Calculated properties

According to GAM, trigonal SnMo₃S₂Se₄Te₂ in P3m1 (remark: doubtful: it includes the strain energy of another functional's geometry) has a formation enthalpy of -0.2 eV/atom.
According to MACE-MPA-0 (machine-learned potential), tetragonal Ru-Cu-Al compound Ru₄CuAl₃ in P4/mmm has a mean atomic volume of 13 Å³/atom.
According to r²SCAN+D3(BJ), trigonal Hf₄TiS₅Se₅ in P3m1 (biaxially strained by +2% in the (0001) plane, cell otherwise fixed) has an E_strained − E_unstrained of 9.173 meV atom⁻¹ and a ⟨σ_∥⟩ (tension positive) of 3.045 GPa.
According to PBEsol+DMFT, hexagonal TiVAs (titanium vanadium arsenide) in P6̄2m (in the TiCrAs lattice) has a maximum long-time d-shell magnetic moment in the paramagnetic phase of 0.640 μ_B, a largest instantaneous d-shell magnetic moment of 1.978 μ_B and a mass enhancement m*/m of 1.492.
At the DFT (PBEsol) level, cubic GeTe in Fm-3m (at 8 GPa) shows a mean atomic volume of 23 Å³/atom. In the lab, GeTe (Fm-3m) at ambient pressure shows a volume of 26.81 Å³/atom (diffraction).
At the MS2 level, KPbTa2O6 in Fm-3m shows a N(E) within ~0.2 eV of E_F of 0.248 states/eV per atom.
According to v2-sregTM, CoPtNi2 in P4/mmm has a N(E) within ~0.2 eV of E_F of 0.980 states/eV per atom, a spin polarization around the Fermi energy of -66.84 % and a largest on-site spin moment of 1.862 μ_B.
According to PBEsol+DMFT, tetragonal Mn₂Ti₂CSi₂ in I4/mmm (in the Mn₂Zr₂CSi₂ lattice) has a maximum long-time d-shell magnetic moment in the paramagnetic phase of 1.026 μ_B, a largest instantaneous d-shell magnetic moment of 2.124 μ_B and a mass enhancement m*/m of 2.165.
According to vdW-DF, tetragonal Rb₄HfSe₄ (rubidium hafnium selenide) in I4̄2m ((001) biaxial strain, ε = +0.75%) has a computed smallest direct gap of 1.756 eV.
At the vdW-DF-cx level, trigonal Lu₃As₂Se in P3̄m1 shows a N(E) within ~0.2 eV of E_F of 0.229 states/eV per atom.
At the r2SCAN meta-GGA level, tetragonal CaHF (calcium hydride fluoride) in P4/nmm shows a mean atomic volume of 13 Å³/atom.
According to PET-OMat-S (machine-learned potential), hexagonal TaFeAs (tantalum iron arsenide) in P6̄2m has a G_H of 73.48 GPa, a Young's modulus (Voigt–Reuss–Hill average) of 196.6 GPa, an elastic modulus C11 of 292.5 GPa, an elastic modulus C12 of 136.7 GPa, an elastic modulus C13 of 171.4 GPa and an elastic modulus C33 of 271.5 GPa.
At the HSE06 hybrid DFT level, orthorhombic SnSi₄ (tin silicide) in Imm2 shows a computed smallest direct gap of 0.665 eV.
According to EAM (force field), Ta2MoAl8Ni in P3m1 has a minimum optical phonon frequency ω_min at the Γ point (imaginary modes negative) of -68.55 cm-1.
At the PBEsol+DMFT level, orthorhombic CdV₂O₄ (cadmium vanadium oxide) in Cmcm (remark: not the ground state) shows a maximum long-time d-shell magnetic moment in the paramagnetic phase of 0.985 μ_B, a largest instantaneous d-shell magnetic moment of 1.826 μ_B and a mass enhancement m*/m of 2.622.
According to r2SCAN meta-GGA, monoclinic Cd₂HgMg₂S₄Se in C2 (ordered, space group C2, 50% unlike pairs) has a formation enthalpy of -0.9 eV/atom.
According to r2SCAN meta-GGA, wurtzite-derived zinc silicon nitride has a strong optical absorption onset E_onset at 10 μm⁻¹ of 5.344 eV, a 589 nm reflectivity of 14.19 %, a refractive index n (λ = 589 nm) of 2.209, an extinction coefficient κ (λ = 589 nm) of 0.000, a refractive index n (λ = 193 nm) of 2.883 and an extinction coefficient κ (λ = 193 nm) of 0.857. Experimentally, ZnSiN2 (Pna21) has a refractive index of 2.179 (film, at 676.4 nm, in the basal plane, TE min guided mode, assumed to be n_x).
According to HSE06 hybrid DFT, tetragonal AgGaSe₂ (silver gallium selenide) in P4₂/m has a formation enthalpy of -0.5 eV/atom. In experiments on AgGaSe2 (I-42d), the formation enthalpy is -239.4 kJ/mol (298 K, EMF).
At the r2SCAN meta-GGA level, orthorhombic Pt-Ir-Al compound Pt₃Ir₂Al in Cmmm (remark: without LO-TO splitting) shows a highest Γ-point phonon frequency of 303 cm-1.
At the DFT-LDA level, orthorhombic Cd₄SeTeS₂ in Amm2 (biaxially strained by +1.6% in the (100) plane, cell otherwise fixed) shows an E_strained − E_unstrained of 5.350 meV atom⁻¹ and a ⟨σ_∥⟩ (tension positive) of 1.880 GPa.
At the PBE0@PBE level, monoclinic BiAlB₂O₆ in C2 shows a computed electronic band gap of 6.4 eV.
At the DFT (PBEsol) level, D03 Mn₃Ga (biaxially strained by +3% in the (111) plane, cell otherwise fixed) shows an average nearest-neighbor distance ⟨d_NN⟩ of 2.468 angstrom, a smallest first-neighbour distance of gallium of 2.478 angstrom and a longest center-to-vertex distance in the Ga coordination polyhedron of 2.535 angstrom.
At the DFT-LDA level, cubic Hf₆MoSi (hafnium molybdenum silicide) in Pm3̄ shows a N(E) within ~0.2 eV of E_F of 1.450 states/eV per atom.
According to DFT (PBEsol), K2MgCoH6 in P-3m1 has a mean atomic volume of 14 Å³/atom.
According to r2SCAN meta-GGA, wurtzite-stannite CZTS ((010) biaxial strain, ε = +1.2%) has a computed smallest direct gap of 0.373 eV.
According to DFT (PBEsol), W2Co3Ag3 in Amm2 has a mean atomic volume of 14 Å³/atom.
According to PET-OMat-S (machine-learned potential), tetragonal Mg₄Sc₂N (magnesium scandium nitride) in I4/mmm has a formation enthalpy of -0.1 eV/atom.
According to TASK, LaY4Ga5 in P4/mmm has a computed electronic band gap of 0.0 eV.
At the HSE12s level, hexagonal Mo-Al compound MoAl₅ in P6₃22 shows a computed electronic band gap of 0.0 eV.
According to r2SCAN meta-GGA, CrMnAl in I4mm has a mean atomic volume of 12 Å³/atom.
According to rVV10, orthorhombic CBrN in Pmmn has a mean atomic volume of 21 Å³/atom.
According to PBEsol+SOC, CrNiSn in F-43m (remark: not the ground state) has a magnetization M of 0.7 μ_B/atom.